Calculated properties

pyrochlore NaSbO3 by GGA-PBE => cell parameter a 10.39 Å [experiment: a = 10.2 Å (cubic)]
CrB-type NbB by GGA-PBE => cell parameter a 3.303 Å, lattice parameter b 8.756 Å, unit-cell parameter c 3.169 Å, density ρ 7.516 g/cc, average nearest-neighbor distance 2.148 Å, shortest interatomic distance 1.883 Å [experiment: a = 3.297, b = 8.722, c = 3.165 Å (on the paper's own axes), density 7570 kg/m³ (δ, CrB type)]